First-principles data

DFT-r2SCAN run on Cu2Y [Imma], (100) surface plane, t_film = 8.5 Å finished: work function Φ = 3.67 eV
HSEsol run on SnGeBi4Se8 [Cm], nanosheet, 2L (remark: doubtful: the k-mesh, or the interpolation on it, may be too coarse) finished: work function Φ = 6.16 eV
PBE+D3(BJ) run on HfSnSe3Te [Cm], sheet, 2 layers (remark: doubtful) finished: work function Φ = 5.35 eV
PBE+D3(BJ) run on WSTe [Pm], nanosheet, layer number N = 1 finished: work function Φ = 4.40 eV
DFT-PBE run on Co2AgNaO4 [C2/m], (010) surface plane, t_film = 7.2 Å finished: work function Φ = 3.70 eV
DFT-PBEsol run on FeNaAs [P4/nmm], (100) surface plane, t_film = 9.8 Å (remark: doubtful) finished: work function Φ = 3.12 eV [lab value: FeNaAs (P4/nmm): work function = 2.45 eV (on the (001) face, by laser photoemission, on a cleaved crystal)]
DFT-PBEsol run on NbB2, (11-20) surface slab, ~9 Å thick, outermost Nb replaced by Hf finished: work function Φ = 4.49 eV
DFT-PBEsol run on ZnMg2, (001) surface slab, ~14 Å thick, outermost Mg replaced by In finished: work function Φ = 4.00 eV
DFT-PBE run on PbCdPt [P4/nmm], (100) surface plane, t_film = 7.1 Å finished: work function Φ = 4.00 eV
WC run on FeB-type HfSi, (100) surface plane, t_film = 10.2 Å finished: work function Φ = 2.81 eV
DFT-PBEsol run on Cu2SrAs2 [I4/mmm], (100) surface plane, t_film = 6.2 Å finished: work function Φ = 3.87 eV
r2SCAN+rVV10 run on MoNbSe4 [Cm], nanosheet, layer number N = 1 finished: work function Φ = 5.67 eV
DFT-PBE run on NbMoN2 [P-6m2], (11-20) surface, 5.8 Å film finished: work function Φ = 3.82 eV
DFT-PBE run on Fe [Fm-3m], (001) surface plane, t_film = 18.7 Å (remark: doubtful) finished: work function Φ = 4.54 eV [lab value: Fe (bcc, Im-3m): work function = 4.68 eV (single crystal, (001) face)]
DFT-PBEsol run on 1T-PdTe2, (11-20) surface plane, t_film = 6.1 Å finished: work function Φ = 4.85 eV
DFT-r2SCAN run on ScLaTe [P4/nmm], (100) surface plane, t_film = 4.4 Å finished: work function Φ = 3.16 eV
revPBE run on dhcp La [P63/mmc], (0001) surface plane, t_film = 21.2 Å finished: work function Φ = 3.05 eV [lab value: La (P63/mmc): work function = 3.5 eV (photoelectric measurement)]
DFT (LDA) run on Sn2GeTe4Se2, nanosheet finished: work function Φ = 5.53 eV
optB88-vdW run on RuNiSi2 [P21], (100) surface, 13.7 Å film finished: work function Φ = 4.40 eV
DFT-PBEsol run on Al2CuAg [P4mm], (110) surface plane, t_film = 9.9 Å finished: work function Φ = 4.43 eV
vdW-DF-cx run on ReMoS2Se2 [Cm], nanosheet, 2L (remark: doubtful) finished: work function Φ = 4.64 eV
DFT-PBEsol run on InAl6, (100) film, about 14 Å thick ({221} on the underlying cubic axes) finished: work function Φ = 4.04 eV
vdW-DF-C09 run on LaTe3 [Cmcm], nanosheet, layer number N = 1 finished: work function Φ = 5.32 eV [lab value: LaTe3 (Cmcm): work function = 4.7 eV (film, 20 nm, (010) face, Kelvin probe force microscopy immediately after exfoliation)]
DFT-r2SCAN run on Sn4As3 [R-3m], (10-11) surface, 10.6 Å film finished: work function Φ = 4.58 eV